{"compound": "La3Al4Ge2", "space_group": "C2/m, No. 12", "system": "Bi at the Ge position (BiGe), 1 in 6", "method": "r²SCAN", "substitutional energy [eV]": 0.87}
{"compound": "La2Pt4CuSi3", "space_group": "C222", "system": "Ru substituting for Pt (site 1 of 3), 1 in 12", "method": "r2SCAN+rVV10", "electronic density of states near the Fermi level (within about 0.4 eV) [states/eV per atom]": 0.465}
{"compound": "Ba2CoAgN", "space_group": "P4/mmm", "system": "B substituting for N, 1 in 6", "method": "r²SCAN", "electronic density of states near the Fermi level (within about 0.4 eV) [states/eV per atom]": 0.521}
{"compound": "GeBi2Te4", "space_group": "R-3m, No. 166", "system": "P at the Te position (PTe) (3-fold site), 1 in 16", "method": "MACE-MPA-0 (machine-learned potential)", "remark": "doubtful: it includes the strain energy of another functional's geometry", "substitutional energy [eV]": 1.20}
{"compound": "TiV2Ru (110) surface", "space_group": "F-43m, No. 216", "system": "4.2 Å film", "method": "DFT-LDA", "workfunction [eV]": 4.13}
{"compound": "MgCuSb", "space_group": "P6_3mc, No. 186", "method": "r²SCAN", "calculated energy band gap [eV]": 0.00}
{"compound": "Hg2Zn4S2Te3Se", "space_group": "Cm, No. 8", "method": "optPBE-vdW", "remark": "doubtful: it includes the strain energy of another functional's geometry", "formation energy referenced to the P3m1 phases of HgZn2SSe2 and HgZn2STe2 [meV atom⁻¹]": 1.824}
{"compound": "LaYInGa (110) surface", "space_group": "P4mm, No. 99", "system": "5.2 Å film", "method": "r²SCAN", "mean distance to the closest neighbouring atom [Å]": 3.148, "film thickness t from the outermost nuclear positions [Å]": 3.354, "min. internuclear distance [Å]": 3.059}
{"compound": "CsClF6 (11-20) surface", "space_group": "R-3, No. 148", "system": "15.8 Å film", "method": "DFT-LDA", "surface formation energy [J/m²]": 0.17}
{"compound": "Ba2CrO3F (100) surface", "space_group": "P4/nmm, No. 129", "system": "3.9 Å film", "method": "GGA-PBEsol", "surface formation energy [J/m²]": 0.76}
{"compound": "C40 tantalum digermanide (0001) surface", "system": "9.0 Å film", "method": "r²SCAN", "surface formation energy [J/m²]": 1.85}
{"compound": "Cs4MgAs2", "space_group": "R-3m", "method": "GGA-PBEsol", "C44 [GPa]": 3.20, "Poisson's ratio (Voigt–Reuss–Hill average)": 0.315, "v_L (polycrystal) [km s⁻¹]": 2.291, "transverse acoustic velocity v_T in polycrystalline form [km s⁻¹]": 1.190, "θ_D from elastic constants [K]": 110.0}
{"compound": "NaCu4S4", "space_group": "P-3m1", "method": "AM05", "electronic density of states near the Fermi level (within about 0.4 eV) [states/eV per atom]": 0.260}
{"compound": "Nb2Mn3Pt", "space_group": "P6_3/mmc, No. 194", "system": "Pd at the Pt position (PdPt), 1 in 6", "method": "DFT-LDA", "remark": "doubtful: it includes the strain energy of another functional's geometry", "substitutional energy [eV]": 0.96}
{"compound": "Ir2B3 (10-10) surface", "space_group": "P6_3/mmc, No. 194", "system": "10.7 Å film", "method": "HSE12", "electronic density of states near the Fermi level (within about 0.2 eV) [states/eV per atom]": 0.156}
{"compound": "LaCoC2", "space_group": "Cc, No. 9", "system": "Ni at the Co position (NiCo), 1 in 8", "method": "r²SCAN", "substitutional energy [eV]": -0.23}
{"compound": "HfMo2N3 (10-10) surface", "space_group": "P6_322, No. 182", "system": "4.3 Å film", "method": "WC", "workfunction [eV]": 3.35}
{"compound": "M-YTaO4", "space_group": "C2/c", "system": "Sn substituting for Ta, 1 in 4", "method": "r2SCAN+D3(BJ)", "calculated largest spacing between adjacent energy levels near the Fermi level [eV]": 4.397, "calculated electronic gap between occupied and empty levels [eV]": 0.000, "observed": "undoped YTaO4 (C2/c): band gap 5.0 eV (transmittance)"}
{"compound": "Ta2NbIr", "space_group": "P4_2/mmc, No. 131", "system": "neutral Ta on the Ir site (TaIr), 32-atom cell, from the pure elements", "method": "HSE", "remark": "doubtful: it includes the strain energy of another functional's geometry", "E_f [eV]": 2.20}
{"compound": "In3Al3PAs5", "space_group": "P1, No. 1", "system": "N at the P position (NP), 1 in 4", "method": "HSE", "calculated largest spacing between adjacent energy levels near the Fermi level [eV]": 1.012, "calculated electronic gap between occupied and empty levels [eV]": 1.012}
{"compound": "TaNbMoP3", "space_group": "P3m1", "system": "Hf substituting for Ta, 1 in 4", "method": "WC", "electronic density of states near the Fermi level (within about 0.4 eV) [states/eV per atom]": 0.353}
{"compound": "LaOH", "space_group": "R-3m, No. 166", "system": "Cl at the O position (ClO), 1 in 8", "method": "WC", "calculated largest spacing between adjacent energy levels near the Fermi level [eV]": 1.980, "calculated electronic gap between occupied and empty levels [eV]": 0.277}
{"compound": "OsTlO3", "space_group": "R-3, No. 148", "method": "GGA-PBEsol", "atomic volume [Å3/atom]": 16.3}
{"compound": "ZrMoS2Te2", "space_group": "Cm, No. 8", "method": "PBEsol+DMFT", "largest paramagnetic-state d-shell local moment at long times [μ_B]": 0.296, "highest instantaneous on-site magnetic moment of the d electrons [μ_B]": 1.815}
{"compound": "α-cadmium diphosphide", "system": "Fe at the Cd position (FeCd), 25% Fe", "method": "TASK", "net magnetic moment of the simulation cell (spin only) [μ_B]": 4, "largest local magnetic moment (spin contribution) [μ_B]": 3.405}
{"compound": "HfTaNbC3", "space_group": "P3m1, No. 156", "system": "neutral vacancy on the Ta sublattice (VTa) (site 1 of 2), 48-atom cell, from the pure elements", "method": "MACE-MPA-0 (machine-learned potential)", "E_f [eV]": 5.35}
{"compound": "WMoGe4", "system": "(110) film, about 9 Å thick", "method": "GGA-PBEsol", "cell parameter a [Å]": 4.667, "b-axis lattice constant [Å]": 8.194, "mean distance to the closest neighbouring atom [Å]": 2.583, "thickness between the outermost atoms [Å]": 7.231}
{"compound": "IrPdSi2 (010) surface", "space_group": "P2_1/m, No. 11", "system": "7.0 Å film", "method": "GGA-PBEsol", "mean distance to the closest neighbouring atom [Å]": 2.347, "film thickness t from the outermost nuclear positions [Å]": 5.160, "min. internuclear distance [Å]": 2.300}
{"compound": "Ta5WMo6", "space_group": "Immm, No. 71", "method": "GGA-PBEsol", "atomic volume [Å3/atom]": 16.2}
{"compound": "Zr5Ir3", "space_group": "P63/mcm", "method": "TASK", "electronic density of states near the Fermi level (within about 0.4 eV) [states/eV per atom]": 0.756}
{"compound": "BaSr2Ag6", "space_group": "P6/mmm, No. 191", "system": "neutral native Ag interstitial (Ag_i), 27-atom cell, from the pure elements", "method": "PET-MAD-S 1.6 (machine-learned potential)", "E_f [eV]": 0.70}
{"compound": "HfZrTaSi6", "space_group": "P2, No. 3", "system": "W at the Ta position (WTa), 1 in 4", "method": "r²SCAN", "substitutional energy [eV]": 0.63}